Simulation summary

HSE06 run on Ag2SnBr6 [#162] finished: calculated least direct gap = 2.19 eV
HSE06 run on Cs2SrCaBr6 [#12] finished: calculated least direct gap = 5.74 eV
r2SCAN+rVV10 run on Rb2LiDyCl6 [#87] (remark: 4f levels left out) finished: calculated least direct gap = 5.68 eV
r2SCANh run on CdPdO2 [#53] finished: calculated least direct gap = 2.27 eV, density = 7.50 g/cm³, energy above competing phases = 49 meV/atom
HSE06 run on AgCuS (silver copper sulfide) [#62] finished: calculated least direct gap = 1.22 eV [measured: AgCuS (room-temperature orthorhombic (beta), Cmc21): band gap = 0.9 eV (optical diffuse reflectance)]
HSEsol run on CaGa2As2 [#166] finished: calculated least direct gap = 0.51 eV, density = 4.88 g/cm³, energy above competing phases = -19 meV/atom [measured: CaGa2As2 (trigonal): density = 4.793 g/cm³ (200 K, calculated from X-ray cell)]
HSE06 run on orthorhombic perovskite sodium antimonate finished: calculated least direct gap = 3.14 eV [measured: NaSbO3 (ilmenite, R-3): band gap = 3.6 eV]
r2SCAN run on UO3 (uranium(VI) oxide) [#140] finished: calculated least direct gap = 2.10 eV [measured: UO3 (P21): band gap = 2.17 eV (experimental value quoted from Idriss)]